Calculated properties

At the SevenNet-l3i5 (machine-learned potential) level, rutile O2Sn [P4_2/mnm, #136] (under uniaxial strain of -0.75% in the [100] direction) shows an energy relative to the unstrained structure of 0.242 meV atom⁻¹ and a σ_uniaxial (tensile > 0) of -0.817 GPa.

At the r²SCAN+rVV10 level, GaTaS2Se2 [Pm] shows a calculated VBM–CBM gap of 0.2 eV.

When unstrained O2Si (P42/mnm) is measured, the optical gap is 8.75 eV (single crystal, 290 K, optical absorption threshold). At the HSE06@PBE level, moganite (O2Si) (under uniaxial strain of +1% in the [001] direction) shows a calculated direct band gap of 7.949 eV.

At the GFN1-xTB (tight binding) level, C4Si3W [P3m1, #156] (biaxial ε_∥ = +1.5%, (0001) plane) shows a near-Fermi-level density of states (DOS, window half-width ≈ 0.4 eV) of 0.211 states/eV per atom.

According to PBE0@PBE, CO6Sn2 [C222, #21] has a calculated VBM–CBM gap of 4.3 eV.

According to PET-MAD-S 1.6 (machine-learned potential), Al3C4Zr2 [P6_3/mmc, #194] has a volume of 12 A^3/atom.

Experimentally, NaO3P (phase not stated) has a formation enthalpy of -1208 kJ/mol (298 K). According to rev-vdW-DF2, NaO3P [R3m, #160] has a formation energy per atom of -2.0 eV atom⁻¹.

According to GFN1-xTB (tight binding), GaInN2 [P-4m2, #115] (under uniaxial strain of +3% in the [001] direction) has a lowest optical phonon frequency at Γ (imaginary shown as negative) of 103.7 cm-1.

According to GGA-PBEsol, ClO3Rb [P2_1/m, #11] has a static dielectric constant κ of 5.

At the SevenNet-l3i5+D3(BJ) (machine-learned potential) level, Ga4Se3Te [P3m1, #156] (under uniaxial strain of +1.2% in the [11-20] direction) shows a lowest optical phonon frequency at Γ (imaginary shown as negative) of 14.81 cm-1.

According to optB88-vdW, HfO6SiZr [P2, #3] (at 1.5 gigapascals) has an effective mass of electrons of 0.60 m0.

According to PBE+D3(BJ), a two-dimensional (2D) nanosheet of InSbTe3 (biaxially strained in plane by +1.6%) has a calculated VBM–CBM gap of 0.4 eV.

At the r²SCAN+D3(BJ) level, In3GaTeSe3 [Pm] (-0.75% biaxial strain in the (001) plane) shows a volume of 29 A^3/atom.

According to PBE+U, Fe2Gd12In3 [I4/mmm, #139] has an a-axis length of 9.698 Å and a lattice parameter c of 10.32 Å.

According to GGA-PBEsol, CdGe2O6Zn [R3, #146] has a volume of 11 A^3/atom.

At the PBE+D3(BJ) level, GaB5N5P [P3m1] shows a near-Fermi-level density of states (DOS, window half-width ≈ 0.4 eV) of 0.260 states/eV per atom.

According to r²SCAN, SnMoSe4 [P2/m] (remark: doubtful: it includes the strain energy of another functional's geometry) has a formation energy per atom of -0.4 eV atom⁻¹.

According to GGA-PBE, W3Co3Ge2Si [P-6] has a DOS at the Fermi level of 0.963 states/eV per atom.

According to GGA-PBEsol, C8PbSi7 [P3m1, #156] has a volume of 11 A^3/atom.

At the GGA-PBEsol level, LiSbSe2 [I41/amd] (+1.5% biaxial strain in the (100) plane) shows a volume of 23 A^3/atom.

According to SevenNet-l3i5+D3(BJ) (machine-learned potential), HfN8Si5 [R-3m, #166] has a shear modulus (VRH average) of 180.3 GPa, a Young's modulus (Voigt–Reuss–Hill average) of 450.8 GPa, a C11 of 549.6 GPa, a C12 of 179.2 GPa, a C13 of 166.4 GPa and a C33 of 585.6 GPa.

At the rSCAN level, C7Si6Ti [R3m, #160] (under uniaxial strain of -1.5% in the [0001] direction) shows an effective mass of electrons of 0.91 m0.

In the lab, unstrained Cu (Fm-3m) shows a volume of 11.81 Å³/atom (diffraction). At the EAM (force field) level, Cu [Fm-3m] (+2.4% uniaxial strain along [111]) shows a volume of 12 A^3/atom.

According to GGA-PBE, CdNiO2 [R-3m, #166] has a maximum site-projected spin moment of 1.505 μ_B.

At the GGA-PBEsol level, FeSbV [F-43m, #216] (remark: without LO-TO splitting) shows a top zone-centre optical mode of 287 cm-1.

According to r²SCAN, CGe4Si4Sn [Imm2, #44] has a volume of 20 A^3/atom.

According to DFT-LDA, Mo3Te8W [Imm2, #44] has a calculated VBM–CBM gap of 0.7 eV.

At the GGA-PBE level, Gd3CeO4 [Amm2] shows a formation energy per atom of -2.7 eV atom⁻¹.

At the GGA-PBEsol level, Mg5Zn [P2/m, #10] shows an a-axis length of 5.326 Å, a b-axis lattice constant of 3.131 Å, a lattice parameter c of 14.96 Å, a density ρ of 2.489 g cm⁻³, an average nearest-neighbor distance of 2.921 Å and a conventional unit cell angle β of 91.93 degrees.

At the LAK level, Chevrel-type LuMo6S8 (remark: doubtful) shows a near-Fermi-level density of states (DOS, window half-width ≈ 0.4 eV) of 0.267 states/eV per atom.

At the vdW-DF2 level, Se2TeV2 [R3m, #160] shows a net magnetic moment μ of 0.8 μB/atom.

At the rVV10 level, Br3OPa [C2/m, #12] shows a lowest optical phonon frequency at Γ (imaginary shown as negative) of 27.17 cm-1.